Simulation summary

When Ba3BiAs4 (Immm, no. 71) is calculated with r2SCAN+rVV10, the bulk modulus is 43 GPa.
When the (001) surface of AgCdBr3 (P21) is calculated with r2SCAN+D4, the surface energy is 0.14 J/m2.
When Pr2LuBi3 (P-3m1, no. 164) is calculated with r2SCAN+rVV10, the bulk modulus is 58 GPa.
We ran r2SCAN+rVV10 on Nd8P4S3 (C2/m, no. 12) and found that its density is 5.84 g/cm³, its energy above competing phases is 23 meV/atom and its states at Fermi level is 0.41 per eV per atom.
When Ag16Sn7RuTe8S16 (P1, no. 1) is calculated with HSE06, the theoretical band gap is 1.14 eV.
We ran r2SCAN on a neutral W vacancy defect (VW) in hübnerite (MnWO4) (W-rich limit) and found that its defect formation energy is 9.15 eV.
We ran HSE06 on SnC2O4 (C2/c, no. 15) and found that its theoretical band gap is 3.82 eV.
We ran r2SCAN on low-temperature argyrodite Ag9GaSe6 and found that its energy of formation is -0.24 eV/atom. Experimentally, Ag9GaSe6 (phase not stated) has a formation enthalpy of -413.1 kJ/mol (298 K, EMF).
We ran G₀W₀@r2SCAN on Ba2CdTe3 (Pnma, no. 62) (start: r²SCAN) and found that its least direct gap by G0W0 from r2SCAN is 2.69 eV and its excess of the least direct gap over the band gap by G0W0 from r2SCAN is 0.00 eV.
When Bi3Ge6MoO18 (P3) is calculated with r2SCAN, the volume is 14.6 Å³/atom.
When Cs2CoSiO4 (Cmc21, no. 36) is calculated with HSE06, the energy of formation is -2.15 eV/atom.
When Sr16Ge15MoO48 (Fm-3m) is calculated with r2SCANh, the volume is 11.0 Å³/atom.
When a (130)-oriented surface of Sr4ZnO5 (I4, no. 79) is calculated with r2SCAN, the ionization energy is 3.79 eV.
When KYCdSe3 (Cmcm, no. 63) is calculated with HSE06+D3, the theoretical least direct gap is 3.04 eV, the theoretical band gap with spin-orbit coupling is 2.86 eV, the density is 4.92 g/cm³ and the energy above competing phases is 55 meV/atom.
We ran r2SCAN on Y3Se2 (R-3m, no. 166) and found that its density is 5.31 g/cm³, its energy above competing phases is -9 meV/atom, its cohesive energy is 5.10 eV/atom and its states at Fermi level is 0.54 per eV per atom.
When a neutral Ga vacancy defect (VGa) in Y6GaS5 (C2/m, no. 12) (Ga-rich limit) is calculated with r2SCAN+rVV10, the defect formation energy is 2.07 eV.
We ran r2SCAN+rVV10 on Ti2V2C3 (R-3m, no. 166) and found that its volume is 10.4 Å³/atom.
We ran HSE06 on Sc16AlGe15O56 (R-3m, no. 166) and found that its theoretical band gap is 0.00 eV.
We ran r2SCAN on Hf7SiO16 (P1) and found that its energy of formation is -3.62 eV/atom.
We ran r2SCAN on TiMn2 Laves phase and found that its energy of formation is -0.13 eV/atom. Measurements on TiMn2 (P63/mmc) find a formation enthalpy of -86.75 kJ/mol (298 K, drop calorimetry).
When AcHgBi2 (P4/nmm, no. 129) is calculated with r2SCAN+rVV10, the theoretical band gap is 0.00 eV.
When AuAl31O48 (R3, no. 146) is calculated with PBE0, the energy of formation is -3.03 eV/atom.
When a Cu substitutional on Ge (CuGe) in alpha-Ge3N4 is calculated with the study of a defect (r2SCAN, against HSE06's band edges), the defect's formation energy in mid-gap, under the growth that favours it is 4.31 eV.
We ran r2SCAN on Zn7Be8RuS16 (P1, no. 1) and found that its volume is 17.0 Å³/atom.
We ran spin-polarised G₀W₀@r2SCAN (with PBEsol+U's spin-orbit coupling added) on trirutile Cr2WO6 (start: r²SCAN) and found that its band gap by G0W0 from r2SCAN with spin-orbit coupling is 1.96 eV, its splitting of the conduction edge between the spins by G0W0 from r2SCAN with spin-orbit coupling is 0.00 eV and its margin from the conduction edge up to the lowest empty d level by G0W0 from r2SCAN with spin-orbit coupling is 0.00 eV.
When wolframite InTaO4 (P2/c, no. 13) is calculated with G₀W₀@r2SCAN (with r2SCAN's spin-orbit coupling added), the theoretical least direct gap by G0W0 with spin-orbit coupling is 5.96 eV and the theoretical excess of the least direct gap over the band gap by G0W0 with spin-orbit coupling is 0.21 eV.
We ran r2SCAN on Y4Ge5Si2 (P2/m, no. 10) and found that its shear modulus is 47 GPa and its Young's modulus is 119 GPa.
When ordered In0.5Al0.5N (P3m1, no. 156) is calculated with HSE06, the theoretical band gap is 2.09 eV. Measurements on In0.5Al0.5N (alloy, wurtzite, P63mc) find an optical gap of 2.56 eV (film, sputtered on sapphire, degenerate n-type 10^20-10^21 cm-3, Burstein-Moss shifted).
We ran r2SCAN on SrBi2Te4 (Pnma, no. 62) and found that its density is 6.63 g/cm³, its energy above competing phases is 46 meV/atom and its cohesive energy is 2.94 eV/atom.
When ordered GaSe0.5S0.5 (P-3m1, no. 164) is calculated with HSE06, the theoretical least direct gap is 2.06 eV.
We ran r2SCAN+U on Mg6TiO8 (Fm-3m, no. 225) and found that its energy of formation is -3.08 eV/atom.
We ran r2SCAN+rVV10 on Dy3SnSe2 (Immm, no. 71) and found that its elongation of the equilibrium shape is 1.05, its flatness of the equilibrium shape is 1.018, its mean surface energy of the equilibrium shape is 0.79 J/m², its formation energy of a 5 nm particle is -1.522 eV per atom and its sphericity of the equilibrium shape is 0.82.